Calculated properties

crystal, space group, case, functional, volume [Å³ per atom], expt.
Na4SnO3, #9, -, MACE-MPA-0+D3(BJ) (machine-learned potential), 16, -
V3Al2N, #213, -, r²SCAN, 12, -
Nb, #229, -, GGA-PBE, 18, volume 18.07 Å³/atom (diffraction)
Ti7Cu3Al4, P4mm, -1% biaxial strain in the (001) plane, EAM (force field), 16, -
LaBiFe2O6, #146, -1.6% equibiaxial strain in (0001), PET-OMat-S (machine-learned potential), 12, -
rhombohedral perovskite BiAlO3, -, under 2.5 GPa, PET-OMat-S (machine-learned potential), 11, -
NiCu2Zn, #123, +2% equibiaxial strain in (001), RPBE, 13, unstrained NiCu2Zn (P4/mmm): volume 12.01 Å³/atom (diffraction)
HfCoGa5, P4/mmm, -, optB86b-vdW, 16, -
Ge3Si, #166, +2% equibiaxial strain in (0001), rev-vdW-DF2, 24, -
rock-salt AlP, #225, -, optB88-vdW, 17, -
AlN, F-43m, -, LDA, 10, AlN (P63mc): volume 10.43 Å³/atom (diffraction)
TiSi2O6, C2, -1% biaxial strain in the (100) plane, GGA-PBE, 14, -
BaSrTi2O6, #123, -1.2% equibiaxial strain in (100), GGA-PBEsol, 12, -
Na6SnWO8, #3, -1.2% equibiaxial strain in (001), GGA-PBEsol, 12, -
wüstite (FeO), -, -, r²SCAN, 10, "volume 10.12 Å³/atom (298 K, diffraction)"
antifluorite Mg2Pb, -, under uniaxial strain of +1.5% in the [001] direction, GGA-PBEsol, 27, unstrained Mg2Pb (Fm-3m): volume 26.62 Å³/atom (diffraction)
GaAlO3, #31, -, GGA-PBEsol, 14, -
InAlSe3, #167, -, GGA-PBE, 24, -
MoFeNi2P2, #38, +2% equibiaxial strain in (001), SevenNet-0 (machine-learned potential), 12, -
Fe4PtNi2, #166, -, PET-OMat-S (machine-learned potential), 12, -
Cu3Al, #194, -, r²SCAN, 12, -
NaCl-type SnSb, -, -, GGA-PBEsol, 28, volume 28.79 Å³/atom (diffraction)
FeCoPtNi, #47, -1% equibiaxial strain in (001), GGA-PBE, 12, -
Li5F3Cl2, #166, under 3 GPa, PET-OMAD-S+D3(BJ) (machine-learned potential), 10, -